Compound & Symmetry & Theory & Remark & net spin moment [μB/atom] & measured \\
\hline
Cu2HgSiTe3Se & Cm & r²SCAN & - & 0.0 & - \\
H$_2$N$_2$O$_2$ & C2/c, monoclinic & rev-vdW-DF2 & - & 0.0 & - \\
Ba$_2$H$_6$Mg & P$\bar{3}$m1, trigonal & r²SCAN+rVV10 & - & 0.0 & - \\
α-SnO & P4/nmm & r²SCAN+rVV10 & - & 0.0 & - \\
AsS$_2$ & P2$_1$, monoclinic & r²SCAN+rVV10 & - & 0.0 & - \\
ordered In$_{0.75}$Al$_{0.25}$P & I$\bar{4}$2m, tetragonal & r²SCAN+rVV10 & - & 0.0 & - \\
OsTc$_3$ & P6$_3$/mmc, hexagonal & r²SCAN & - & 0.0 & - \\
Mg14AlBi & P-6m2 & r²SCAN & - & 0.0 & - \\
MgTe$_3$Zn$_2$ & Cc, monoclinic & HSE & - & 0.0 & - \\
Fe$_{15}$Pt & Pm$\bar{3}$m, cubic & r²SCAN & - & 2.5 & - \\
CGeTi$_2$ MAX phase & P6$_3$/mmc, hexagonal & r²SCAN & - & 0.0 & - \\
FO$_3$PSn & P2$_1$/c, monoclinic & HSE06+D3 & - & 0.0 & - \\
AuBi$_2$Na$_2$ & C2/m, monoclinic & HSEsol & - & 0.0 & - \\
CuGaGeS$_4$ & I$\bar{4}$, tetragonal & r²SCAN & - & 0.0 & - \\
SbTi$_6$Tl & Pm$\bar{3}$, cubic & r²SCAN & - & 0.0 & - \\
B$_4$Fe$_3$ & Immm, orthorhombic & r²SCAN & - & 0.0 & - \\
O$_{11}$Si$_4$V$_2$ & P$\bar{1}$, triclinic & HSE & - & 0.2 & - \\
γ-BeF$_4$Na$_2$ & - & r²SCAN & - & 0.0 & - \\
montroydite (HgO) & Pnma & r²SCAN & - & 0.0 & - \\
Ga$_3$Sr$_2$ & Cmcm, orthorhombic & r²SCAN & - & 0.0 & - \\
AlCo$_6$Fe$_5$ & Immm, orthorhombic & r²SCAN & - & 2.1 & - \\
N$_7$Si$_4$SrY & P6$_3$mc, hexagonal & r²SCAN+rVV10 & - & 0.0 & - \\
MnO$_6$Sb$_2$ & P$\bar{3}$1m, trigonal & r²SCAN+U & - & 0.0 & saturation moment per atom 0.5444 μB (powder, in a saturating field, 2.4 K, pulsed-field magnetisation up to 25 T) \\
EuAuGa & Pnma & r²SCAN & - & 0.0 & - \\
AlC$_2$Nb$_4$ & P6$_3$/mmc, hexagonal & r²SCAN & - & 0.0 & - \\
CsSnSeS2 & P-1 & r²SCAN+rVV10 & - & 0.0 & - \\
βII-FeLi$_2$O$_4$Si & - & r²SCAN & - & 0.0 & - \\
Y2TiWO8 & C2 & r²SCAN & - & 0.0 & - \\
In$_3$Na$_3$O$_8$Pd & C2/m, monoclinic & r²SCAN & - & 0.0 & - \\
Ga$_2$NSc$_6$ & Fm$\bar{3}$m, cubic & r²SCAN & the magnetic order is undecided & 0.1 & - \\
TiV3O9 & C2/m & r²SCAN+U & the magnetic order is undecided & 0.1 & - \\
Li$_3$Sc$_5$Se$_8$ & R$\bar{3}$m, rhombohedral & r²SCAN+rVV10 & - & 0.0 & - \\